Task: estimate the HSE06 result for SrBaTe2 in No. 123 (+1% [001] uniaxial strain).
Answer: computed electronic band gap 2.4 eV

Q: What does r²SCAN give for TlPdPt in No. 12?
A: The ρ_calc is 16.08 g cm⁻³, the average distance from each atom to its closest neighbor is 2.812 Å, the lattice parameter a is 8.941 Å, the unit cell dimension b is 4.185 Å, the c lattice constant is 5.748 Å and the conventional unit-cell parameter β is 103.7 deg.

Q: What does HSE06 give for β-cristobalite silicon dioxide in No. 122 (-1% [110] uniaxial strain)?
A: The computed electronic band gap is 7.7 eV.
Experimentally, unstrained SiO2 (phase not stated) has a band gap of 9.0 eV (300 K).

Task: estimate the r²SCAN result for Al2CO in R-3m (+2% biaxial strain in the (11-20) plane).
Answer: energy relative to the unstrained structure 10.42 meV per atom and average in-plane stress (tensile positive) 8.088 GPa

Task: estimate the PET-OMat-S (machine-learned potential) result for Au7V in No. 225.
Answer: lowest zone-centre optic mode frequency (negative when imaginary) 43.78 cm⁻¹

Task: estimate the PBEsol result for LiAg2AsTeSe3 in No. 1 (remark: doubtful: the gap is so narrow that the bands may be inverted).
Answer: average electron effective mass 0.11 m₀

Task: estimate the PBEsol result for AlGaCuAu in No. 67.
Answer: formation enthalpy -0.2 eV atom⁻¹

Q: What does r2SCAN-L give for AlAgSO5 in No. 15?
A: The computed minimum direct band gap is 2.952 eV.

Task: estimate the MS0 result for WMo2Ta3B6 in No. 5.
Answer: formation enthalpy -0.6 eV atom⁻¹

Q: What does rVV10 give for 1T-zirconium(IV) telluride in No. 164 (+1.5% [1-100] uniaxial strain)?
A: The lowest zone-centre optic mode frequency (negative when imaginary) is 96.54 cm⁻¹.

Task: estimate the r2SCAN+D4 result for copper(II) selenite in No. 2 (under 4 GPa pressure) (remark: not the ground state).
Answer: largest local spin magnetic moment μ_spin 0.674 Bohr magnetons
In the lab, CuSeO3 (P21/c) shows an ordered moment of 0.73 μB (for Cu, the larger of two copper sites' moments, at 1.5 K, by neutron diffraction, on a powder and a single crystal).

Task: estimate the HSEsol result for NiCrV4 in No. 123.
Answer: computed electronic band gap 0.0 eV

Q: What does GW (G₀W₀@r2SCAN) give for Pb4SnSTe4 in R-3m?
A: The computed minimum direct band gap is 0.671 eV.

Q: What does r²SCAN give for Rh2IrW in No. 63?
A: The DOS near EF (about ±0.4 eV) is 0.657 states/eV per atom, the highest phonon frequency at q = 0 for the cell used in the calculation is 240.6 cm⁻¹ and the energy relative to the composition-weighted average of WIr3 and WRh3 in their P63/mmc forms is -7.354 meV per atom.

Task: estimate the PBEsol result for In3Ir3ZrHf2Mg3 in No. 44.
Answer: formation enthalpy -0.5 eV atom⁻¹

Task: estimate the SOGGA result for hexagonal SnPt (remark: without LO-TO splitting).
Answer: highest phonon wavenumber at q = 0 (without LO–TO splitting) 196 cm⁻¹

Task: estimate the TASK result for Al4CuMg in No. 12.
Answer: DOS near EF (about ±0.2 eV) 0.320 states/eV per atom

Q: What does PET-MAD-S 1.6+D3(BJ) (machine-learned potential) give for ScAlN2 in P4/mmm?
A: The volume per atom is 10 Å³/atom.

Task: estimate the PBE0 result for GaAlNaLiS4 in No. 82.
Answer: shear modulus (VRH average) 18.01 GPa, Young's modulus E in the Hill approximation 47.58 GPa, c11 73.21 GPa, c12 29.22 GPa, c13 38.61 GPa and c33 46.61 GPa

Task: estimate the HSE06 result for RhRu2LuB2 in No. 65 (remark: doubtful: it includes the strain energy of another functional's geometry).
Answer: formation enthalpy -0.7 eV atom⁻¹

Task: estimate the HSE06 result for Au2SrBa3O4Br2 in No. 8 (same cell size and shape as Ba3SrAu2O4I2).
Answer: computed electronic band gap 3.7 eV

Q: What does PET-MAD-S 1.6 (machine-learned potential) give for MoW3GeSi7 in No. 99?
A: The volume per atom is 14 Å³/atom.

Task: estimate the AM05+SOC result for PtRh2Cr in No. 12.
Answer: DOS near EF (about ±0.4 eV) 1.108 states/eV per atom, largest local spin magnetic moment μ_spin 2.158 Bohr magnetons and maximum absolute site-resolved orbital moment m_orb 0.040 Bohr magnetons

Q: What does PBEsol give for AlGa3BP5 in No. 44?
A: The K0 is 96 GPa.

Task: estimate the PET-OMAD-S+D3(BJ) (machine-learned potential) result for Al3PAs2 in No. 186 (-1% [1-100] uniaxial strain).
Answer: direction-averaged lattice contribution to the thermal conductivity at 300 K 33.62 W/(m·K), lattice thermal conductivity κ⊥ (normal to c) at 300 K 36.72 W/(m·K), c-axis lattice thermal conductivity at 300 K 27.44 W/(m·K) and average κL at 300 K (isotopically pure) 33.62 W/(m·K)

Task: estimate the PBEsol result for Ni2Ta in No. 139.
Answer: formation enthalpy -0.3 eV atom⁻¹

Q: What does PBEsol give for Sc3AuGa2AlGe2 in Amm2 (remark: without LO-TO splitting)?
A: The highest phonon wavenumber at q = 0 (without LO–TO splitting) is 325 cm⁻¹.

Task: estimate the r2SCAN+D4 result for Ga2CaSr3 in No. 123.
Answer: DOS near EF (about ±0.2 eV) 0.682 states/eV per atom

Q: What does r2SCAN+D3(BJ)-ATM give for Cd8S6TeSe in Pm?
A: The average electron effective mass is 0.14 m₀.

Q: What does CAM-B3LYP give for ScRbO2 in No. 194?
A: The volume per atom is 15 Å³/atom.
In experiments on it, the volume is 14.63 Å³/atom (diffraction).

Q: What does PBEsol give for Al3B2P3As2 in No. 160 (ε_biax = -0.75% in the (0001) plane) (remark: without LO-TO splitting)?
A: The highest phonon wavenumber at q = 0 (without LO–TO splitting) is 735 cm⁻¹.

Q: What does PET-OMat-S (machine-learned potential) give for TlRhNbLi in No. 216?
A: The K0 is 129 GPa.